Simulation summary

Experiment gives ScPt2Sn (Fm-3m) a volume of 17.28 Å³/atom (diffraction).
Q: What does HSE give for ScPt2Sn (Cmcm)?
A: The cell volume per atom is 18.5 A^3/atom.

Task: estimate the vdW-DF3-opt1 result for MoSi2 (moly disilicide) (P6422, hexagonal) (using the TaSi2 cell parameters) (remark: doubtful: the gap is so narrow that the bands may be crossed or inverted).
Answer: calculated Eg (direct) 0.321 eV

Task: estimate the r²SCAN result for K2AgMnBr6 (C2/m, monoclinic) (antiferromagnetic order between adjacent (001) planes).
Answer: calculated band-gap energy 0.20 eV

Task: estimate the r²SCAN+D3(BJ) result for In2Al5GaTe4S4 (Cm, monoclinic) ((100)-plane biaxial strain: +3.6%, cell clamped out of plane).
Answer: strain energy 21.74 meV/atom and mean biaxial stress (tension positive) 3.307 GPa

Task: estimate the PET-OMat-S (machine-learned potential) result for Rb2PuCl6 (P-3m1).
Answer: lowest zone-center optical phonon frequency (negative if imaginary) -25.74 cm-1

Q: What does r²SCAN+D3(BJ) give for ScSeCl (Pmmn, orthorhombic)?
A: The onset of the high-absorption region (α ≥ 10/μm) is 2.722 eV, the R at 589 nm is 23.93 %, the n(589 nm) is 2.914, the Im(ñ) at 589 nm is 0.040, the n(193 nm) is 1.525 and the Im(ñ) at 193 nm is 1.314.

Q: What does HSE give for Ga2ZrO5 (Cmcm, orthorhombic)?
A: The calculated band-gap energy is 5.24 eV.

Task: estimate the r²SCAN result for NbAlW2Ru4Co8 (I4mm, tetragonal).
Answer: heat of formation 0.04 eV atom⁻¹

Task: estimate the TM result for Co3Pd5 (P4/mmm, tetragonal) ((001) plane strained biaxially by -3%).
Answer: net magnetization 0.91 μB per atom

Q: What does PBEsol+DMFT give for RhIn3 (P42/mnm, tetragonal) (pressurized to 8 GPa)?
A: The maximum PM-phase persistent d-shell moment is 0.001 μB, the maximum equal-time d-shell moment is 1.109 μB and the quasiparticle mass renormalisation is 1.031.

Task: estimate the r²SCAN-L result for Ga2SSe2 (R3m).
Answer: calculated band-gap energy 0.00 eV

Q: What does SevenNet-0+D3(BJ) (machine-learned potential) give for CAl4Br6O (R3m, rhombohedral)?
A: The cell volume per atom is 28.6 A^3/atom.